DFT results

We ran SCAN on V2Se3 (vanadium selenide) (R-3c) and found that its calculated bandgap energy is 0.00 eV.
When MgCu2SiSSe3 (P1) (P1 order with 50% unlike pairs) is calculated with GW (G₀W₀@HSE06), the calculated bandgap energy is 2.12 eV.
When MgGa2O4 (magnesium gallate) (Pnma) is calculated with DFT-PBEsol, the calculated bandgap energy is 2.97 eV.
We ran HSE06+D3(BJ) on Sc2Si4O11 (P-1) (at p = 6 GPa) and found that its calculated bandgap energy is 5.85 eV.
When Sc2Te3 (Fddd) (+1% biaxial strain in the (100) plane) is calculated with DFT-HSE06, the calculated bandgap energy is 0.72 eV.
When AuCl3 (gold(III) chloride) (P21/c) (at p = 4 GPa) is calculated with DFT (LDA), the calculated bandgap energy is 0.92 eV.
We ran DFT-HSE06 on PrIrSi (praseodymium iridium silicide) (P4/nmm) and found that its calculated bandgap energy is 0.00 eV.
We ran DFT-HSE06 on K2LiGaF6 (Fm-3m) (at 5 GPa) and found that its calculated bandgap energy is 9.29 eV.
When Al2NP (Cm) is calculated with HSE03, the calculated bandgap energy is 1.17 eV.
When hexagonal zinc telluride (P63mc) (-1.6% (10-10) biaxial strain) is calculated with DD-r²SCANH, the calculated bandgap energy is 2.43 eV. Measurements on ZnTe (P63mc) find a band gap of 2.3 eV (nanostructure, micro-photoluminescence of single nanowires at room temperature).
When InYSe2 (indium yttrium selenide) (C2/c) is calculated with DFT-PBEsol (remark: doubtful: it relaxed to a cell whose proportions differ from the given one's by over 8%), the calculated bandgap energy is 0.00 eV.
We ran DFT-r2SCAN on YScZnIn (P-43m) and found that its calculated bandgap energy is 0.00 eV.
When the Mg-Zn compound Mg5Zn (Amm2) (+2% (100) biaxial strain) is calculated with DFT-r2SCAN, the calculated bandgap energy is 0.00 eV.
When Na2BrI (R-3m) is calculated with DFT-r2SCAN, the calculated bandgap energy is 4.07 eV.
When the Mg-V-Ni compound Mg3VNi4 (R-3m) (-0.8% axial strain in the [11-20] direction) is calculated with DFT-PBEsol, the calculated bandgap energy is 0.00 eV.
We ran DFT-PBEsol on the Y-Ta-Co compound Y2TaCo2 (Immm) (+1.5% (001) biaxial strain) and found that its calculated bandgap energy is 0.00 eV.
We ran DFT-PBEsol on Na4C4P3N (Pmm2) and found that its calculated bandgap energy is 1.56 eV.
When the Pt-Ni-Al compound Pt2Ni3Al5 (C2/m) (-1.5% (001) biaxial strain) is calculated with DFT-HSE06, the calculated bandgap energy is 0.00 eV.
When CuAlTe2 (copper aluminum ditelluride) (Pmm2) is calculated with DFT-HSE06, the calculated bandgap energy is 1.65 eV. In the lab, CuAlTe2 (I-42d) shows a band gap of 2.06 eV.
When C4H12I4N2 (P-1) (at p = 3 GPa) is calculated with PBEsol+D3(BJ), the calculated bandgap energy is 1.34 eV.
We ran WC on CsCl-type magnesium oxide (at p = 12 GPa) and found that its calculated bandgap energy is 3.09 eV. As measured, MgO (Fm-3m) at ambient pressure has a band gap of 7.8 eV.
We ran HSE12s on the Ca-Pd-Sn compound CaPdSn (P21/c) and found that its calculated bandgap energy is 0.00 eV.
We ran DFT-HSE06 on the Rh-Cu-Al compound RhCu4Al5 (C2/m) (+4.5% (010) biaxial strain) and found that its calculated bandgap energy is 0.00 eV.
When the Lu-Al compound LuAl2 (P6/mmm) is calculated with mBEEF, the calculated bandgap energy is 0.00 eV. As measured, LuAl2 (C15 (Cu2Mg type), Fd-3m) has a band gap of 0 eV (a metal, no gap).